Computed values

- CdSb2 (#98), -0.75% isotropic strain within the (110) plane: optB86b-vdW density of states within about 0.2 eV of the Fermi energy 0.126 states/eV per atom
- L12 Ni3Ti: HSE06 atomic volume 11.3 Å³ per atom [expt.: Ni3Ti (P63/mmc): volume 11.67 Å³/atom (diffraction)]